Simulation summary

Q: What does DFT (PBEsol) give for TiNi5Cu2 (I4/mmm, tetragonal)?
A: The density of states within about 0.4 eV of the Fermi level is 0.869 states/eV per atom.

Q: What does DFT (r2SCAN) give for a sheet of Sn2TeSe6?
A: The ionization energy is 5.84 eV.

Task: estimate the DFT (PBEsol) result for Ir substituting for Cu in stannite Cu2ZnGeSe4 (I-42m) (1 in 8).
Answer: substitution energy 2.25 eV

Task: estimate the DFT (r2SCAN) result for the Cu_Nb defect in beta-W-type Nb3In (on 1 of 24 sublattice sites).
Answer: lattice constant a 5.293 Å, mean distance from the doped site to its 14 nearest neighbours 3.082 Å and change in volume per atom -0.762 %

Q: What does r2SCAN+SOC give for the Cl_N defect in Ba2CoAgN (P4/mmm, tetragonal) (on 1 of 6 sublattice sites) (remark: doubtful: it includes the strain energy of another functional's geometry)?
A: The substitution energy is -0.63 eV.

Task: estimate the AM05+U result for NpOS (P4/nmm) (remark: doubtful).
Answer: density of states within about 0.4 eV of the Fermi level 0.776 states/eV per atom and spin polarisation near the Fermi level 89.23 %

Task: estimate the HSE12s+SOC result for the (010) surface of Cu2HgSiS3Se (Cm) (3.9 Å film).
Answer: ionization energy 6.44 eV

Q: What does HISS+SOC give for Ba2SrCa (P4mm, tetragonal)?
A: The computed band gap is 0.00 eV.

Task: estimate the SG4 result for the (010) surface of HgZnSe2 (Cm) (6.2 Å film).
Answer: electron affinity 4.16 eV

Q: What does hybrid DFT (HSE06) give for the (100) facet of Hg3Zn2Te5 (Imm2, orthorhombic) (4.5 Å thick layer)?
A: The mean distance to the nearest neighbour is 2.644 Å, the distance between the film's outermost nuclei is 2.981 Å and the shortest distance between two atoms is 2.579 Å.

Task: estimate the PET-OMAD-S (machine-learned potential) result for CdHgS2 (R3m, rhombohedral).
Answer: volume 25.0 Å³ per atom

Task: estimate the hybrid DFT (HSE06) result for MgCdSeTe (Cc, monoclinic).
Answer: volume 30.9 Å³ per atom

Task: estimate the DFT (PBEsol) result for Si substituting for Nb in rock-salt NbC (Fm-3m) (1 in 16).
Answer: substitution energy 3.48 eV

Q: What does hybrid DFT (HSE06) give for the (110) facet of La8Ag2Al (C2/m, monoclinic) (14.8 Å thick layer)?
A: The computed band gap is 0.00 eV.

Q: What does DFT (PBEsol) give for Y4Pt6ZnPdCd4 (Cm, monoclinic)?
A: The density of states within about 0.4 eV of the Fermi level is 0.436 states/eV per atom and the energy of mixing from Y2Pt3PdCd2 and Y2Pt3ZnCd2 in the P3m1 structure is -2.098 meV/atom.

Q: What does DFT (r2SCAN) give for the P_Se defect (site 1 of 3) in La8Ge3Se5 (R-3m, rhombohedral) (on 1 of 10 sublattice sites)?
A: The substitution energy is 0.98 eV.

Task: estimate the r2SCAN+SOC result for InGaAl3Sb5 (R3m, rhombohedral) (remark: doubtful: it includes the strain energy of another functional's geometry).
Answer: formation energy -0.24 eV per atom

Task: estimate the PET-OMAD-S (machine-learned potential) result for the La_Y defect (next to 10 Ga and 3 Ni) in Y2RuNiGa4 (Amm2, orthorhombic) (on 1 of 8 sublattice sites).
Answer: substitution energy 0.45 eV

Task: estimate the DFT (r2SCAN) result for the Pb_Ag defect (6-fold site) in BaAg2Bi2 (P-1, triclinic) (on 1 of 12 sublattice sites).
Answer: density of states within about 0.4 eV of the Fermi level 0.315 states/eV per atom

Task: estimate the DFT (r2SCAN) result for NbW2 (P2_1/m, monoclinic).
Answer: lattice constant a 3.204 Å, lattice constant b 4.529 Å, lattice constant c 7.010 Å, density 15.45 g/cm³, mean distance to the nearest neighbour 2.738 Å and mean distance from Nb to its 8 nearest neighbours 2.794 Å

Task: estimate the HISS result for a sheet of ReOF2 (C2/m) (2 layers) (remark: doubtful).
Answer: work function 7.56 eV

Q: What does SevenNet-l3i5 (machine-learned potential) give for LaCuO3 (Pbcm, orthorhombic)?
A: The volume is 14.2 Å³ per atom.
Experiment gives LaCuO3 (P4/mmm) a volume of 11.59 Å³/atom (diffraction).

Task: estimate the rMS-RPBEl result for the Ta_Zr defect in Hf2ZrRhAu2Al3 (Amm2, orthorhombic) (on 1 of 4 sublattice sites) (remark: doubtful: it includes the strain energy of another functional's geometry).
Answer: substitution energy 1.45 eV

Task: estimate the r2SCAN+D3(BJ)-ATM result for the Ta_W defect (site 1 of 2) in Mg3WO6 (R-3, rhombohedral) (on 1 of 4 sublattice sites).
Answer: net spin moment of the cell 1 μB and largest spin moment on one atom 0.072 μB

Task: estimate the DFT (r2SCAN) result for the (001) surface of Ni4S (P-421c) (7.5 Å film).
Answer: mean distance to the nearest neighbour 2.149 Å, distance between the film's outermost nuclei 6.256 Å and shortest distance between two atoms 2.115 Å

Task: estimate the hybrid DFT (HSE06) result for the B_N defect in RuN2 (Pnnm, orthorhombic) (on 1 of 16 sublattice sites).
Answer: density of states within about 0.4 eV of the Fermi level 0.214 states/eV per atom

Task: estimate the SevenNet-l3i5 (machine-learned potential) result for the Cl_S defect (next to 3 Cd) in PbCd3S4 (Cm, monoclinic) (on 1 of 16 sublattice sites).
Answer: substitution energy -0.47 eV

Q: What does r2SCAN+rVV10 give for the (100) facet of CoNi3Al3 (Imm2, orthorhombic) (5.3 Å thick layer)?
A: The magnetic moment is 0.31 μB per atom.

Q: What does DFT (PBEsol) give for the (101) facet of Zr4AuAs (P4/mcc, tetragonal) (6.3 Å thick layer)?
A: The surface energy is 1.77 J/m².

Task: estimate the DFT (PBEsol) result for the (001) surface of Fe2Ir (Cmcm) (10.1 Å film) (remark: not the ground state; doubtful).
Answer: work function 5.13 eV

Task: estimate the vdW-DF3-opt2 result for the (10-10) facet of TiNb2Ru3 (P-3m1, trigonal) (15.2 Å thick layer) (remark: doubtful: the cells may differ in a second way, such as a distortion that only some of them made, so their differences needn't come from the stated change).
Answer: work function 4.12 eV

Task: estimate the MS-B86bl result for the (010) facet of Au4Al (Cmmm, orthorhombic) (9.7 Å thick layer) (remark: doubtful).
Answer: work function 4.91 eV